1. triclinic Li$_{2}$MgGa$_{4}$Te$_{8}$ (lithium magnesium gallium telluride) in P1: DFT-r2SCAN rigidity modulus 15 GPa, E 39 GPa
2. PdPt4 in R-3m: DFT-r2SCAN bulk modulus 245 GPa
3. rhombohedral BiCaNaO$_{6}$W(11$\bar{2}$6) slab in R3: DFT-r2SCAN E$_{surf}$ 0.71 J m⁻²
4. orthorhombic GeOTh in Pmmm: DFT-r2SCAN crystal density 9.55 g/cm3, energy relative to competing phases 58 meV per atom, E$_{coh}$ 6.60 eV/atom, total density of states (TDOS) at E$_{F}$ 0.30 per eV per atom
5. Ga2Te3 in Cc: a search for surface states (r²SCAN) computed band gap narrowing due to unoccupied surface states 0.19 eV, computed extent of occupied surface states into the band gap 0.00 eV, computed total extent of surface states into the band gap 0.19 eV
6. hexagonal LiCoP (lithium cobalt phosphide) in P$\bar{6}$2m: r²SCAN+rVV10 volume per atom 11.3 Å^3/atom
7. Sb2(PO4)2(P2O7) in P-3: r²SCAN+rVV10 volume per atom 12.6 Å^3/atom
8. tetragonal YRuSi (yttrium ruthenium silicide) in P4/nmm: DFT-r2SCAN volume per atom 19.2 Å^3/atom
9. CsBaHO in F-43m: DFT-r2SCAN volume per atom 25.9 Å^3/atom
10. monoclinic CaScAl$_{3}$O$_{7}$ (calcium scandium aluminum oxide) in P2$_{1}$/c: DFT-HSE06 computed min. direct gap 5.54 eV, crystal density 3.08 g/cm3
11. 2H-niobium ditelluride: r²SCAN+rVV10 (remark: the magnetic order is undecided) highest magnetic moment on any atom 0.59 Bohr magnetons, saturation magnetic polarisation J$_{s}$ 0.00 T, unsigned degree of spin polarisation at E$_{F}$ 0.00 %, min(E$_{non}$-FM) − E$_{FM}$ -0.8 meV per magnetic atom
12. cubic neodymium nitride (NdN) in Fm$\bar{3}$m, spin polarization neglected: DFT-r2SCAN (remark: 4f levels left out) computed energy band gap 0.12 eV
13. triclinic CaO$_{28}$Si$_{8}$TcY$_{6}$ in P1: DFT-r2SCAN volume per atom 12.6 Å^3/atom
14. cubic TlInCl$_{2}$ (thallium indium chloride) in P2$_{1}$3: r²SCAN+rVV10 energy relative to competing phases 48 meV per atom
15. triclinic Mo$_{3}$O$_{14}$P$_{4}$ in P$\bar{1}$: r²SCAN+U rigidity modulus 39 GPa, E 103 GPa
16. tetragonal Na$_{4}$RuIr$_{3}$Ge$_{4}$ (sodium ruthenium iridium germanide) in P$\bar{4}$2m, (001) slab, slab: large: DFT-r2SCAN E$_{ads}$(H) from r2SCAN -0.19 eV, ΔE_CO* (r2SCAN) -0.35 eV, ΔE(H*) − ΔE(CO*) computed with r2SCAN 0.16 eV
17. rhombohedral Ga$_{2}$S$_{2}$Si in R3m: r²SCAN+D4 magnetization M 0.00 Bohr magnetons per atom
18. NbReB2 in Amm2: DFT-r2SCAN bulk modulus 322 GPa
19. hexagonal lanthanum digermanide (LaGe$_{2}$) in P6/mmm, (11$\bar{2}$2) slab: r²SCAN+rVV10 WF 3.69 eV
20. hexagonal RbCuTe (rubidium copper telluride) in P6$_{3}$/mmc: DFT-HSE06 computed energy band gap 1.60 eV
21. hexagonal intermetallic ZrPd$_{3}$(20$\bar{2}$1) slab in P6$_{3}$/mmc: DFT-r2SCAN WF 4.43 eV
22. V3Re4N6 in P-6m2, (0001) surface: DFT-r2SCAN WF 6.66 eV
23. Na3Ca12Bi4Se3Br9 in Pm-3n: HSEsol magnetization M 0.00 Bohr magnetons per atom
24. trigonal Ca$_{2}$BeZn$_{3}$P$_{4}$ (calcium beryllium zinc phosphide) in P$\bar{3}$m1: DFT-r2SCAN crystal density 3.72 g/cm3, energy relative to competing phases 18 meV per atom, E$_{coh}$ 3.42 eV/atom
25. tetragonal intermetallic Sc$_{2}$Sn$_{3}$Bi in I4$_{1}$/amd: DFT-r2SCAN formation energy per atom -0.44 eV/atom
26. triclinic As$_{17}$H$_{9}$S$_{19}$ in P1: DFT-HSE06 computed min. direct gap 2.77 eV
27. trigonal CaH$_{6}$N$_{2}$O$_{6}$P$_{2}$ in P$\bar{3}$, scheme: MBD-FI, parts: layers: HSE06+TS (on r²SCAN+rVV10's structures) exfoliation energy per unit area (HSE06+TS-vdW) 121.1 meV/Å^2
28. tetragonal RbScTe$_{2}$ (rubidium scandium telluride) in I4/mcm, (110) slab: r²SCAN+rVV10 (remark: may be polar) E$_{surf}$ 0.69 J m⁻²
29. ThCo3 in P21/m: DFT-r2SCAN rigidity modulus 34 GPa, E 92 GPa
30. rhombohedral Si$_{2}$C$_{3}$H$_{6}$ in R$\bar{3}$c: DFT-r2SCAN bulk modulus 57 GPa
31. ThMg2 in Fd-3m, compare: elements: DFT-PBEsol volume calculated with the PBEsol functional 25.28 Å^3/atom, PBEsol formation enthalpy ΔH$_{f}$ at 0 K 0.041 eV/atom [measured: volume = 26.23 Å³/atom (diffraction); ThMg2 (phase not stated): formation enthalpy = -7.5 kcal/mol (298 K)]
32. orthorhombic calcium magnesium oxide (CaMgO$_{2}$) in Pmmn, neutral O vacancy (V$_{O}$): DFT-r2SCAN change in net spin moment caused by a single vacancy 0.00 Bohr magnetons